zinc-blende GaAs (F-43m), at 8 GPa | PBEsol | a-axis length 5.490 angstrom | theoretical density 5.808 g/cc | mean nearest-neighbour distance 2.377 angstrom | shortest Ga–neighbor distance in the first coordination shell 2.377 angstrom | distance from Ga to its farthest first-shell neighbor 2.377 angstrom | dilatation ΔV/V -8.961 %; vs experiment: GaAs (F-43m) at ambient pressure: a = 5.65 Å (300 K); GaAs (cubic, F-43m) at ambient pressure: density = 5.32 g/cm³ (298 K)
barium copper sulfide fluoride (P4/nmm, No. 129) | PBEsol | a-axis length 4.036 angstrom | lattice constant c 8.953 angstrom | theoretical density 5.737 g/cc | mean nearest-neighbour distance 2.490 angstrom; vs experiment: a = 4.123, c = 9.033 Å
zinc-blende AlP (F-43m), at 2 GPa | PBEsol | a-axis length 5.428 angstrom | theoretical density 2.408 g/cc | mean nearest-neighbour distance 2.350 angstrom | shortest Al–neighbor distance in the first coordination shell 2.350 angstrom | distance from Al to its farthest first-shell neighbor 2.350 angstrom | dilatation ΔV/V -2.176 %; vs experiment: AlP (cubic, F-43m) at ambient pressure: a = 5.46 Å, density = 2.4 g/cm³ (300 K)
hexagonal La2O3 (P-3m1), -2.4% uniaxial strain along [0001] | PBEsol | a-axis length 3.934 angstrom | lattice constant c 5.900 angstrom | theoretical density 6.841 g/cc | mean nearest-neighbour distance 2.424 angstrom | shortest O–neighbor distance in the first coordination shell 2.359 angstrom | distance from O to its farthest first-shell neighbor 2.687 angstrom; vs experiment: unstrained La2O3 (hexagonal, P-3m1): a = 3.94, c = 6.13 Å, density = 6.48 g/cm³ (X-ray cell dimensions)
caesium silver bismuth chloride double perovskite, at 2 gigapascals | PBEsol | a-axis length 10.48 angstrom | theoretical density 4.595 g/cc | mean nearest-neighbour distance 2.811 angstrom | shortest Cs–neighbor distance in the first coordination shell 3.704 angstrom | distance from Cs to its farthest first-shell neighbor 3.704 angstrom | dilatation ΔV/V -5.458 %; vs experiment: Cs2AgBiCl6 (cubic double perovskite, Fm-3m) at ambient pressure: a = 10.793 Å (single crystal, 298 K, single-crystal X-ray diffraction)
NbSiAs (P4/nmm, No. 129), at 2 gigapascals | PBEsol | a-axis length 3.461 angstrom | lattice constant c 7.847 angstrom | theoretical density 6.923 g/cc | mean nearest-neighbour distance 2.585 angstrom | shortest Nb–neighbor distance in the first coordination shell 2.643 angstrom | distance from Nb to its farthest first-shell neighbor 2.797 angstrom; vs experiment: NbSiAs (P4/nmm) at ambient pressure: a = 3.491, c = 7.899 Å
w-boron nitride (P6<sub>3</sub>mc, No. 186), (11-20) in-plane biaxial strain of -1.6% | PBEsol | a-axis length 2.514 angstrom | lattice constant c 4.138 angstrom | theoretical density 3.603 g/cc | mean nearest-neighbour distance 1.539 angstrom | shortest B–neighbor distance in the first coordination shell 1.539 angstrom | distance from B to its farthest first-shell neighbor 1.553 angstrom; vs experiment: unstrained BN (wurtzite, P63mc): a = 2.553, c = 4.228 Å (XRD), density = 3.48 g/cm³ (300 K)
wurtzite germanium carbide (P6<sub>3</sub>mc, No. 186), at 1.5 gigapascals | PBEsol | a-axis length 3.220 angstrom | lattice constant c 5.298 angstrom | theoretical density 5.909 g/cc | mean nearest-neighbour distance 1.974 angstrom | shortest C–neighbor distance in the first coordination shell 1.974 angstrom | distance from C to its farthest first-shell neighbor 1.985 angstrom
L12 Cu<sub>3</sub>Pt, (111) in-plane biaxial strain of +0.75% | PBEsol | a-axis length 3.678 angstrom | theoretical density 12.88 g/cc | mean nearest-neighbour distance 2.588 angstrom | shortest Cu–neighbor distance in the first coordination shell 2.588 angstrom | distance from Cu to its farthest first-shell neighbor 2.613 angstrom | ε<sub>zz</sub> (z normal to the (111) plane) -0.661 %; vs experiment: unstrained Cu3Pt (cP4, Pm-3m): a = 3.68 Å
AlBaGeH (P3m1, No. 156), at 8 gigapascals | PBEsol | a-axis length 4.232 angstrom | lattice constant c 4.683 angstrom | theoretical density 5.441 g/cc | mean nearest-neighbour distance 2.104 angstrom | shortest Al–neighbor distance in the first coordination shell 1.733 angstrom | distance from Al to its farthest first-shell neighbor 1.733 angstrom; vs experiment: AlBaGeH (P3m1) at ambient pressure: a = 4.345 Å (powder diffraction)
Ga<sub>3</sub>Pt<sub>2</sub> (P-3m1, No. 164) | PBEsol | a-axis length 4.243 angstrom | lattice constant c 5.219 angstrom | theoretical density 12.23 g/cc | mean nearest-neighbour distance 2.524 angstrom | shortest Ga–neighbor distance in the first coordination shell 2.507 angstrom | distance from Ga to its farthest first-shell neighbor 3.078 angstrom; vs experiment: a = 4.23, c = 5.18 Å (Ni2Al3 type, X-ray diffraction)
Li2O (Fm-3m), at 6 GPa | PBEsol | a-axis length 4.490 angstrom | theoretical density 2.192 g/cc | mean nearest-neighbour distance 1.944 angstrom | shortest Li–neighbor distance in the first coordination shell 1.944 angstrom | distance from Li to its farthest first-shell neighbor 1.944 angstrom | dilatation ΔV/V -6.098 %; vs experiment: Li2O (Fm-3m) at ambient pressure: density = 2013 kg/m³ (298 K); Li2O (cF12, Fm-3m) at ambient pressure: a = 4.63 Å
ZnBeS<sub>2</sub> (P3m1, No. 156), (0001) in-plane biaxial strain of -1.5% | PBEsol | a-axis length 3.540 angstrom | lattice constant c 5.998 angstrom | theoretical density 3.534 g/cc | mean nearest-neighbour distance 2.144 angstrom | shortest Zn–neighbor distance in the first coordination shell 2.258 angstrom | distance from Zn to its farthest first-shell neighbor 2.294 angstrom
WTa<sub>2</sub>CN<sub>2</sub> (P-6m2, No. 187) | PBEsol | a-axis length 2.926 angstrom | lattice constant c 8.592 angstrom | theoretical density 15.27 g/cc | mean nearest-neighbour distance 2.183 angstrom
B1 calcium monosulfide | PBEsol | a-axis length 5.632 angstrom | theoretical density 2.683 g/cc | mean nearest-neighbour distance 2.816 angstrom | shortest S–neighbor distance in the first coordination shell 2.816 angstrom | distance from S to its farthest first-shell neighbor 2.816 angstrom; vs experiment: a = 5.695 Å (powder, 298 K), density = 2.59 g/cm³ (cubic, 298 K)
sodium antimony hexafluoride (Fm-3m, No. 225), uniaxial [111] strain of +3% | r2SCAN | a-axis length 8.288 angstrom | theoretical density 3.023 g/cc | mean nearest-neighbour distance 1.937 angstrom; vs experiment: unstrained NaSbF6 (Fm-3m): a = 8.203 Å